Experimentally, LiPd2Sn (Fm-3m) has a volume of 15.36 Å³/atom (diffraction).
Task: estimate the HSE result for LiPd2Sn in Fm-3m, No. 225.
Answer: volume 16 Å³ per atom